Computed values

Crystal, Space group, Method, Result, expt.
chalcopyrite copper indium sulfide, "I-42d, #122", BLYP, lattice constant a 5.699 Å; lattice constant c 11.470 Å, "a = 5.527, c = 11.149 Å (powder X-ray diffraction)"
spinel CuV2S4, -, r2SCANh, lattice constant a 9.887 Å, a = 9.804 Å (spinel)
perovskite barium zirconium sulfide, -, DFT-HSE06, lattice constant a 7.116 Å; lattice constant b 9.989 Å; lattice constant c 7.007 Å, "a = 7.056, b = 9.962, c = 6.996 Å (distorted perovskite (GdFeO3 type), single crystal, 100 K, Pnma setting, single-crystal X-ray diffraction, on the paper's own axes)"
beta-thorium disilicide, -, optB86b-vdW, lattice constant a 4.125 Å; lattice constant c 4.143 Å, "a = 4.136, c = 4.126 Å (hexagonal)"
tetragonal Na3PS4, P-421c, LAK, lattice constant a 6.915 Å; lattice constant c 7.107 Å, "a = 6.954, c = 7.088 Å (298 K, powder XRD)"
KTP-type rubidium titanyl phosphate, -, HSEsol, lattice constant a 12.868 Å; lattice constant b 6.461 Å; lattice constant c 10.477 Å, "a = 12.963, b = 6.503, c = 10.562 Å (293 K, diffraction, on the paper's own axes)"
praseodymium hexaboride, "Pm-3m, #221", DFT-PBEsol, lattice constant a 4.120 Å, a = 4.121 Å (CaB6 type)
beta-cadmium tellurite, -, BEEF-vdW, lattice constant a 7.717 Å; lattice constant b 14.776 Å; lattice constant c 11.302 Å, "a = 7.458, b = 14.522, c = 11.046 Å (293 K, diffraction, on the paper's own axes)"